Computed values

We ran PBE on a neutral Sn vacancy in TiSnS3Se in Ima2 (24-atom cell, from the pure elements) and found that its formation energy is 2.34 eV.

In experiments on SiSe2 (Ibam), a = 5.76, b = 6.03, c = 9.76 Å (diffraction, on the paper's own axes) and the density is 3.65 g/cm³. When orthorhombic SiSe$_{2}$ (silicon diselenide) in Ibam is calculated with PBE+D3(BJ), the lattice constant a is 5.859 Å, the lattice constant b is 9.485 Å, the lattice constant c is 5.838 Å, the density is 3.809 g/cm³, the mean distance to the nearest neighbour is 2.295 Å and the mean distance from Se to its 2 nearest neighbours is 2.295 Å.

We ran PBEsol on hexagonal ordered Ta$_{0.5}$Nb$_{0.5}$N in P$\bar{6}$m2 and found that its bulk modulus is 354 GPa.

We ran PBEsol on the CuPt-ordered InAs$_{0.5}$Sb$_{0.5}$(11$\bar{2}$0) surface (thickness t = 4.5 Å) and found that its ionization energy is 4.96 eV.

When the rhombohedral ordered Cd$_{0.5}$Hg$_{0.5}$Te(11$\bar{2}$0) surface in R3m (thickness t = 6.9 Å) is calculated with HSE06, the electron affinity is 3.74 eV.

We ran PBEsol on the orthorhombic TaWO$_{4}$(0 1 0) surface in Cmmm (thickness t = 10.6 Å) (remark: doubtful) and found that its density of states within about 0.2 eV of the Fermi level is 0.411 states/eV per atom.

We ran PBEsol+D3(BJ) on monoclinic In$_{3}$Ga$_{2}$Al$_{3}$P$_{3}$N$_{5}$ in Cm and found that its calculated band gap is 0.00 eV.

When a neutral sulfur monovacancy in trigonal In$_{3}$GaSe$_{3}$S in P3m1 (32-atom cell, chemical potentials of the pure elements) is calculated with LDA (remark: doubtful: it includes the strain energy of another functional's geometry), the formation energy is 2.75 eV.

We ran HSE06@PBE on the tetragonal RbInS$_{2}$(1 1 0) surface in I$\bar{4}$2d (thickness t = 7.8 Å) and found that its electron affinity is 2.47 eV.

We ran PBEsol on the cubic TaMo(1 1 0) surface in Pm$\bar{3}$m (thickness t = 13.6 Å) and found that its surface energy is 2.95 J/m2.

When V substituting for W in WMoO6 in Pm (1 in 4) is calculated with optB88-vdW (remark: doubtful: it includes the strain energy of another functional's geometry), the substitution energy is 1.26 eV.

We ran MACE-MPA-0 (machine-learned potential) on tetragonal Ti$_{4}$NbRu$_{5}$ in P4/m and found that its formation energy is -0.65 eV/atom.

As measured, MgO (Fm-3m) has an ionisation energy of 9.1 eV (UPS). When the rock-salt magnesium oxide(0 0 1) surface (thickness t = 12.7 Å) is calculated with LDA, the ionization energy is 5.51 eV.

We ran LDA on a two-dimensional crystal of orthorhombic Sn$_{3}$ZnO$_{4}$ in Pmm2 (1L) (remark: doubtful) and found that its ionization energy is 5.16 eV.

We ran r2SCAN on the orthorhombic ordered In$_{0.5}$Al$_{0.5}$P(1 1 0) surface in Pmc2$_{1}$ (thickness t = 10.4 Å) and found that its electron affinity is 3.77 eV.

When a two-dimensional crystal of 1T-tin diselenide (5 ML) is calculated with PBE+D3(BJ), the ionization energy is 5.83 eV.

When monoclinic In$_{6}$Ga$_{2}$P$_{6}$AsSb in Cm is calculated with PBE, the volume is 26.5 Å³/atom.

When monoclinic HfTaS2Te2 in P2/m is calculated with PBE+D3(BJ), the formation energy is -0.95 eV/atom.

Measurements on CdSe (P63mc) find a volume of 28.05 Å³/atom (diffraction). We ran bond-order (force field) on wurtzite CdSe in P63mc and found that its volume is 27.6 Å³/atom.

When substitutional nitrogen on the oxygen site (site 2 of 4) in orthorhombic BaSrTi$_{2}$O$_{6}$ (BST50) in Amm2 (8.33% N doping) is calculated with PBE+U, the net spin moment of the cell is 0.999 μB and the largest spin moment on one atom is 0.476 μB.

When a neutral lithium interstitial in rhombohedral LiPF$_{6}$ (lithium hexafluorophosphate) in R$\bar{3}$ (+3% biaxial strain in the (0001) plane of the ordered structure, 32-atom supercell) is calculated with PBE, the largest shift of a host atom is 0.281 Å.

We ran PBEsol on the orthorhombic Pt$_{3}$Au$_{2}$Ag(0 1 0) surface in Amm2 (thickness t = 5.5 Å) and found that its density of states within about 0.2 eV of the Fermi level is 0.791 states/eV per atom.

Measurements on CaCl2 (Pnnm) find a band gap of 10.5 eV (single crystal, XPS and quantum yield). We ran PBE+D3(BJ) on rhombohedral CaCl$_{2}$ (calcium chloride) in R$\bar{3}$m and found that its calculated widest gap near the Fermi level is 5.180 eV and its calculated gap between filled and empty levels is 5.180 eV.

We ran PBEsol on MgGeO3 in Cm and found that its lattice constant a is 12.45 Å, its lattice constant b is 2.977 Å and its lattice constant c is 6.019 Å.